DFT results

Compound	Space group	Case	Method	Remark	Result	experimental value
goethite (HFeO2)	-	under biaxial strain of +3% in the (010) plane	WC	-	calculated direct band gap 0.357 eV	-
Cs3Cu8Se6	C2/m	biaxially strained by +1% in the (001) plane, cell otherwise fixed	DFT-PBEsol	doubtful	density of states within about 0.4 eV of the Fermi energy 0.238 states/eV per atom	-
CoNiSi	Amm2	using the PtNiSi cell parameters	RPBE	-	density of states within about 0.2 eV of the Fermi energy 0.974 states/eV per atom; spin polarisation near the Fermi level -64.95 %; largest atomic spin magnetic moment 1.557 μB	-
ordered In0.5Al0.5P	P-4m2	under biaxial strain of -1% in the (001) plane	GW (G0W0@PBE)	-	calculated direct band gap 2.049 eV	In0.5Al0.5P (zincblende random alloy, F-43m): smallest direct gap = 2.6 eV (film, low-temperature optical absorption)